ordered Mg0.5Zn0.5Te (space group R3m, #160) by GGA-PBE → calculated minimum direct band gap 1.403 eV
ordered Cd0.875Hg0.125S (space group Cm, #8) by DFT-LDA → calculated minimum direct band gap 0.919 eV
Ga3PSb2 (space group I-4m2) by GGA-PBEsol (remark: doubtful: the gap is so narrow that the bands may be crossed or inverted) → calculated minimum direct band gap 0.065 eV
CsInCl4 (space group P42/nmc), -2.25% biaxial strain in the (001) plane by HSE06@PBE → calculated minimum direct band gap 5.161 eV
SnGe2N4 (space group R3m, #160), applied [1-100]–[11-20] shear of +3.6% by GLLB-SC → calculated minimum direct band gap 1.871 eV
NaMn2InTe4 (space group I-42m, #121), +3% uniaxial deformation along [110] by GGA-PBE → calculated minimum direct band gap 1.430 eV
GaAlN2 (space group P3m1), -3% biaxial strain in the (0001) plane by GLLB-SC → calculated minimum direct band gap 4.221 eV
tin diselenide (SnSe2), two-dimensional crystal by HSE06 hybrid DFT → calculated minimum direct band gap 1.889 eV
SnMgSiGeN4 (space group Cm, #8), under biaxial strain of +2% in the (001) plane by HSE06@PBE → calculated minimum direct band gap 2.887 eV
portlandite (CaH2O2), under biaxial strain of +1.5% in the (0001) plane by HSE06 hybrid DFT → calculated minimum direct band gap 5.810 eV
Y2ScAlO6 (space group P-6m2, #187), 6 GPa by HSE06 hybrid DFT → calculated minimum direct band gap 4.950 eV
27R-SiC (space group R3m), +4.5% uniaxial strain along [0001], other dimensions held by r2SCAN meta-GGA → calculated minimum direct band gap 3.520 eV [experiment: unstrained SiC (3C, F-43m): smallest direct gap = 6.0 eV (298 K)]
ordered W0.5Mo0.5SSe (space group P-6m2, #187), +1% uniaxial deformation along [1-100] by DFT-LDA → calculated minimum direct band gap 0.594 eV [experiment: W0.5Mo0.5SSe (alloy, P63/mmc): optical gap = 1.74 eV (nanostructure, UV-Vis absorbance)]
ordered AlP0.5As0.5 (space group P3m1, #156), -3% uniaxial deformation along [0001] by GW (G0W0@PBE) → calculated minimum direct band gap 2.474 eV
MgCdZnO3 (space group Cm, #8) by HSE06@PBE → calculated minimum direct band gap 2.246 eV
ordered GeS0.5Se0.5, two-dimensional crystal, under an in-plane biaxial strain of -1.2% by HSE06@PBE → calculated minimum direct band gap 1.831 eV